Simulation summary

DFT-r2SCAN gives Sn3P4 (P-43m) an electron effective mass of 0.33 m_e. In experiments on CrFeCoSi (alloy, Fm-3m), the saturation moment per atom is 0.705 μB (saturation magnetization). DFT-PBEsol predicts that CrFeCoSi (F-43m) has a magnetic moment of 0.7 μB/atom. DFT-PBEsol gives ordered AlP0.5As0.25Sb0.25 (Pmm2) (remark: without LO-TO splitting) a highest zone-center phonon of 399 cm-1. r²SCAN+D3(BJ) gives LiHgBr3 (C2/m) (+1% biaxial strain in (001), no Poisson relaxation) an energy relative to the unstrained cell of 0.588 meV/atom and a mean in-plane stress, positive in tension of 0.321 GPa. PET-MAD-S 1.6 (machine-learned potential) gives ordered Sc0.5In0.25Al0.25N (C2/m) (uniaxial strain ε = -2.4% along [100]) a lowest optical phonon at the zone centre (negative if imaginary) of 179.4 cm⁻¹. DFT-HSE06 gives LaYGaGe (Amm2) a density of states within about 0.2 eV of the Fermi level of 0.633 states/eV per atom, a mean Fermi velocity of 3.429 10⁵ m/s, a shear modulus (Hill average) of 46.87 GPa, a Young's modulus (Hill average) of 114.4 GPa, a Poisson's ratio (Hill average) of 0.220 and a longitudinal speed of sound in a polycrystal of 4.654 km/s. DFT-HSE06 predicts that K3ScBr6 (C2/m) has a calculated smallest direct gap of 4.746 eV. PET-OMAD-S (machine-learned potential) predicts that Au5Ag (Cmmm) (+0.5% uniaxial strain along [010]) has an energy relative to the unstrained cell of 0.069 meV/atom and a uniaxial stress, positive in tension of 0.257 GPa. CHGNet 0.3.0 (machine-learned potential) predicts that ScAgW2O8 (I-4m2) (at 7.5 GPa) has a volume of 13 Å³/atom. SG4 predicts that LaY4Cu (P4/mmm) has a density of states within about 0.2 eV of the Fermi level of 1.541 states/eV per atom. DFT-PBEsol gives Li2NaInCl6 (R3) (-1.6% isotropic strain within the (10-10) plane) a lowest optical phonon at the zone centre (negative if imaginary) of 88.79 cm⁻¹. DFT-PBEsol gives MgCd2ZnSe4 (Pm) (at 0.5 GPa) (remark: doubtful) a static dielectric constant of 10. AM05 gives RbNaMgO2 (C2/c) (-1.5% isotropic strain within the (001) plane) a volume of 16 Å³/atom. DFT (LDA) predicts that TaZn3 (P4/mmm) (remark: doubtful) has a mean Fermi velocity of 6.601 10⁵ m/s. vdW-DF-cx predicts that WCdInF6 (P312) (remark: doubtful: a missing or small moment may come from starting with too little spin, or none) has a density of states within about 0.2 eV of the Fermi level of 1.346 states/eV per atom. DFT (LDA) gives MgAg2SnSe4 (P-42m) (uniaxial strain ε = -3% along [001]) a density of states within about 0.2 eV of the Fermi level of 0.108 states/eV per atom. DFT-HSE06 predicts that KCd2InSe4 (I-42m) (remark: doubtful: it relaxed to a cell whose proportions differ from the given one's by over 8%) has a volume of 32 Å³/atom. DFT-HSE06 predicts that VNb2TaC4 (Pmm2) has a formation energy of -0.6 eV/atom. DFT-PBEsol predicts that Y2CdCu3 (P4mm) has an elastic constant C33 of 107.7 GPa, an elastic constant C44 of 34.54 GPa, a Drude plasma energy (mean over directions) of 3.669 eV, a Drude plasma energy (in the basal plane) of 4.118 eV, a Drude plasma energy (along c) of 2.544 eV and a resistivity times mean free path, ρλ (mean over directions) of 23.88 10⁻¹⁶ Ω m². DFT-r2SCAN gives Ru2Cu (R32) (lattice parameters set to Ru2Pt values) a calculated band gap of 0.0 eV. DD-RSH-CAM gives CaMg2CdO4 (Cmmm) (-3% isotropic strain within the (001) plane) a calculated smallest direct gap of 6.168 eV. Measurements on SnO2 (P42/mnm) find a volume of 11.91 Å³/atom (diffraction). DFT-r2SCAN predicts that SnO2 (C2/m) has a volume of 13 Å³/atom. DFT-HSE06 gives ordered W0.75Mo0.25 (Immm) (remark: doubtful: it includes the strain energy of another functional's geometry) a formation energy of 0.0 eV/atom. SevenNet-0 (machine-learned potential) predicts that LaScAg2F8 (I4/mmm) (remark: doubtful: the cell and its end members may not have kept one structure) has an energy of mixing from LaAgF4 and ScAgF4 in the P4/mmm structure of 9.324 meV/atom.